DFT results

Crystal  Space group  System  measured  Theory  Remark  net magnetic moment μ [Bohr magnetons per atom]
FeRh2In  P4/mmm  at 12 GPa  -  vdW-DF2  -  1.0
Fe2Al  I4/mmm  -  -  GGA-PBEsol  -  1.2
Ni4Mn3Cu  Fmm2  -  -  DFT-LDA  -  1.4
MnGa2S4  P-3m1  -  -  HSE  not the ground state  0.7
SrTiGe  P4/nmm  -  -  GGA-PBEsol  doubtful  0.0
Ta2Ti2CN3  Pm  -  -  HSE  -  0.3
Ti2VCN2  Cm  -  -  r²SCAN  -  0.2
tetragonal Rh2CoSb  -  -  saturation moment per atom = 0.65 μB (tetragonal D0_22 Heusler, single crystal, 2 K, magnetometry)  TASK  -  0.6
MnO2  Pnnm  at 4.5 GPa  -  GGA-PBEsol  -  1.0
SrMgMnPt2  I-4m2  -  -  GGA-PBEsol  not the ground state  0.8
CoRh3O8  R-3m  -  -  v2-sregTM  -  0.1
Ca2MnTeO6  Fm-3m  -  -  rVV10+SOC  not the ground state  0.5